First-principles data

DyIr4B4 (No. 86) by PBE (remark: 4f moments left out) → total magnetic moment per atom 0.00 Bohr magnetons per atom
Ba$_2$Rh$_3$ZnP$_4$ (C222, #21) by r2SCAN → total magnetic moment per atom 0.00 Bohr magnetons per atom
LiMn$_2$FeF$_8$ (Immm, #71) by PBE → total magnetic moment per atom 0.42 Bohr magnetons per atom
YCo4B4 (P42/nmc) by PBE → total magnetic moment per atom 0.00 Bohr magnetons per atom
AgBI4 (Cc) by r2SCAN+rVV10 → total magnetic moment per atom 0.00 Bohr magnetons per atom
Sc$_2$OsC$_2$ (Immm, #71) by r2SCAN → total magnetic moment per atom 0.00 Bohr magnetons per atom
Rb$_3$ZnF$_5$ (P4/mmm, #123) by r2SCAN → total magnetic moment per atom 0.00 Bohr magnetons per atom
Rb$_2$Pt$_4$AgTl$_3$ (P$\bar{4}$m2, #115) by r2SCAN → total magnetic moment per atom 0.00 Bohr magnetons per atom
Cu3AuI6 (C2/m) by r2SCAN+rVV10 → total magnetic moment per atom 0.00 Bohr magnetons per atom
NaLiGaSb (F$\bar{4}$3m, #216) by HSE06 → total magnetic moment per atom 0.00 Bohr magnetons per atom
Cs$_4$MgBi$_2$ (R$\bar{3}$m, #166) by r2SCAN+rVV10 → total magnetic moment per atom 0.00 Bohr magnetons per atom
MnFe$_2$O$_4$ (Cmcm, #63) by HSE06 → total magnetic moment per atom 0.00 Bohr magnetons per atom [experiment: MnFe2O4 (spinel, Fd-3m): saturation moment per atom = 0.659 μB (polycrystal, 4.1 K, slowly cooled and annealed)]
Rb$_2$KCl$_3$ (P$\bar{3}$m1, #164) by PBE → total magnetic moment per atom 0.00 Bohr magnetons per atom
EuInN (P4/nmm) by r2SCAN → total magnetic moment per atom 2.23 Bohr magnetons per atom
CsAs$_4$F$_{13}$ (I$\bar{4}$, #82) by PBE → total magnetic moment per atom 0.00 Bohr magnetons per atom
Bi2O3 (P-3m1) by PBE → total magnetic moment per atom 0.00 Bohr magnetons per atom
scheelite GdCrO$_4$ by r2SCAN+U (remark: the magnetic order is undecided) → total magnetic moment per atom 1.33 Bohr magnetons per atom [experiment: GdCrO4 (I41/amd): saturation moment per atom = 1.312 μB (powder, 4 K, SQUID magnetometry at 9 T)]
Sr2CaAs4 (Fdd2) by r2SCAN → total magnetic moment per atom 0.00 Bohr magnetons per atom
Ni$_2$Sn (Fd$\bar{3}$m, #227) by r2SCAN → total magnetic moment per atom 0.00 Bohr magnetons per atom
Pd$_6$Ga$_2$Si (P$\bar{6}$2m, #189) by PBE → total magnetic moment per atom 0.00 Bohr magnetons per atom
Pb$_3$(PF$_6$)F$_5$ (Amm2, #38) by r2SCAN+rVV10 → total magnetic moment per atom 0.00 Bohr magnetons per atom
Cs$_4$PdSn$_4$ (C2/c, #15) by r2SCAN → total magnetic moment per atom 0.00 Bohr magnetons per atom
Ruddlesden-Popper Sr$_3$Cr$_2$O$_7$ by r2SCAN+U+rVV10 → total magnetic moment per atom 0.00 Bohr magnetons per atom
double perovskite NaLa$_2$OsO$_6$ by PBE → total magnetic moment per atom 0.00 Bohr magnetons per atom
LaMg$_3$ (Pm$\bar{3}$m, #221) by r2SCAN → total magnetic moment per atom 0.00 Bohr magnetons per atom
FeNi$_3$Al$_2$Si$_2$ (P1, #1) by r2SCAN → total magnetic moment per atom 0.00 Bohr magnetons per atom
Na$_3$NiO$_3$ (P$\bar{3}$m1, #164) by r2SCAN → total magnetic moment per atom 0.00 Bohr magnetons per atom
Re3Pt (P63/mmc) by PBE → total magnetic moment per atom 0.00 Bohr magnetons per atom
YZrF$_7$ (Cmcm, #63) by r2SCAN → total magnetic moment per atom 0.00 Bohr magnetons per atom
RbRu$_2$P$_2$ (I4/mmm, #139) by r2SCAN+rVV10 → total magnetic moment per atom 0.00 Bohr magnetons per atom
CaPtSi (P213) by r2SCAN → total magnetic moment per atom 0.00 Bohr magnetons per atom
NaAgCdSe2 (P3m1) by r2SCAN → total magnetic moment per atom 0.00 Bohr magnetons per atom